CuTe2Cl (P21/c): calculated and measured properties

Band gap
- calculated, DD-r²SCANH with spin-orbit coupling: 1.20 eV
- calculated, HSEsol: 1.18 eV
- calculated, GLLB-SC: 1.18 eV
- calculated, LDA: 0.48 eV
- calculated, PBE+D3: 0.37 eV
- calculated, HSE06: 1.19 eV
- calculated, r²SCAN+rVV10: 0.62 eV
- calculated, r²SCAN+D4: 0.62 eV
- calculated, r²SCAN: 0.72 eV
- calculated, PBE+D4: 0.50 eV
- calculated, PBE+D3(BJ): 0.49 eV
- calculated, PBE: 0.70 eV
- calculated, rev-vdW-DF2: 0.50 eV
- calculated, optB86b-vdW: 0.43 eV
- expt.: 1.2 eV (optical gap, single crystal, 298 K, spectral reflectance)

Volume
- calculated, r²SCAN: 28.72 Å³/atom
- calculated, optB86b-vdW: 27.08 Å³/atom
- calculated, PBE+D3(BJ): 25.99 Å³/atom
- calculated, SevenNet-l3i5+D3(BJ) (machine-learned potential): 25.71 Å³/atom
- calculated, PBE: 30.79 Å³/atom
- calculated, r²SCAN+rVV10: 27.24 Å³/atom
- calculated, PET-OMat-S+D3(BJ) (machine-learned potential): 25.36 Å³/atom
- calculated, r²SCAN+D4: 27.64 Å³/atom
- expt.: 27.39 Å³/atom (diffraction)